DFT results

PBEsol gives FeSi-type RuGe (uniaxially strained by +1% along [111]) (remark: doubtful: the gap is so narrow that the bands may be crossed or inverted) a calculated band-gap energy of 0.12 eV. Experimentally, unstrained RuGe (B20 cubic, P213) has a band gap of 0.15 eV (ceramic, electrical resistivity). rVV10 gives LuTaS₄ in C2/c a calculated band-gap energy of 0.47 eV.